compound & space group & case & functional & remark & result & lab value \\
\hline
Al₄Sr & I4/mmm & - & PBEsol & - & resistivity from phonons at 300 K (in the basal plane) 16.45 μΩ cm; resistivity from phonons at 300 K (along c) 48.26 μΩ cm; electron-phonon coupling constant λ 0.340; electrons' mean free path at 300 K 10.60 nm & - \\
CaCd2Sb2 & P-3m1 & - & PBEsol & - & shear modulus (Hill average) 20.15 GPa; Young's modulus (Hill average) 52.56 GPa; elastic constant C11 82.40 GPa; elastic constant C12 33.81 GPa; elastic constant C13 25.72 GPa; elastic constant C33 69.74 GPa & - \\
CuLi₂Sb & F-43m & +2% [111] uniaxial strain, lateral dimensions fixed & PBE0 & - & computed smallest direct gap 2.067 eV & - \\
cubic Mg₂Sn & - & - & PBEsol & - & formation energy -0.22 eV per atom & formation enthalpy -76.57 kJ/mol \\
antifluorite Mg₂Si & - & -2.25% biaxial strain in (001), no Poisson relaxation & PBEsol+D3(BJ) & - & lowest optical phonon at the zone centre (negative if imaginary) 286.4 cm⁻¹ & - \\
C & Fd-3m & - & r2SCAN & - & volume 5.7 Å³ per atom & volume 5.67 Å³/atom (303 K, diffraction) \\
CSc₂ & P-3m1 & using the Ta₂C cell parameters & PBE & - & density of states within about 0.2 eV of the Fermi level 0.979 states/eV per atom; mean Fermi velocity 1.946 10⁵ m/s & - \\
AlCuNiTa & P4mm & - & r2SCAN & - & volume 13.3 Å³ per atom & - \\
NaTl-type LiCd & Fd-3m & - & r2SCAN & - & phonon-limited resistivity at 300 K 8.1 μΩ cm & - \\
delta′-LiAl3 & Pm-3m & - & PBEsol & - & density 2.278 g/cm³; mean distance to the nearest neighbour 2.829 Å; lattice constant a 4.001 Å; mean distance from the Li site to its 12 nearest neighbours 2.829 Å & a = 4.01 Å (δ' (L12)) \\
L12 Pt₃Y & - & -1% (001) biaxial strain & r2SCAN & - & volume 17.0 Å³ per atom & unstrained Pt3Y (Pm-3m): volume 16.84 Å³/atom (diffraction) \\
c-AsB & - & -1.2% (111) biaxial strain & PBEsol & - & electron effective mass 0.30 electron masses & - \\
YBi2O4Cl & P4/mmm & - & PBEsol & without LO-TO splitting & highest zone-center phonon 535 cm⁻¹ & - \\
CdO & Fm-3m & - & WC & doubtful & density of states within about 0.2 eV of the Fermi level 0.045 states/eV per atom & - \\
AgAl₂Ti & P4/mmm & - & r2SCAN & without LO-TO splitting & highest zone-center phonon 341 cm⁻¹ & - \\
cubic perovskite BaF₃Li & - & +1% [001] uniaxial strain & WC & - & volume 12.7 Å³ per atom & - \\